First-principles data

vdW-DF2 gives NbRh3B (Pm-3m, No. 221) an average volume per atom of 14.9 A^3/atom. BEEF-vdW predicts that ScMnAl (Imma, No. 74) has a magnetic moment per atom of 0.00 Bohr magnetons per atom. r2SCAN+rVV10 gives SbTaO4 (Cmc21) a computed lowest direct bandgap of 2.965 eV. In the lab, SbTaO4 (Pna21) shows a band gap of 3.7 eV (powder, diffuse reflectance). DFT (PBEsol) predicts that LaCuAg3Si2 (Amm2, No. 38) has a unit-cell edge length a of 4.156 Å, a lattice constant b of 4.258 Å, a c lattice constant of 13.96 Å, a D_calc of 7.826 g/cm3 and an average nearest-neighbor distance of 2.568 Å. EV93 gives CsLiZnTe2 (I-4m2, No. 119) a mean electronic dielectric constant ε_∞ of 5.672 and a n_∞ (orientational average) of 2.382. DFT (r2SCAN) gives Sc4In2GaN7 (I4mm, No. 107) (+1.6% uniaxial strain parallel to [001]) an E_strain of 2.221 meV per atom and a uniaxial stress (+ tensile, − compressive) of 3.915 GPa. HSEsol gives Sr2RuRhO6 (R-3, No. 148) a computed E_gap of 1.24 eV. HSE03 gives CoCuO4 (I41md, No. 109) (8 GPa) a magnetic moment per atom of 0.41 Bohr magnetons per atom.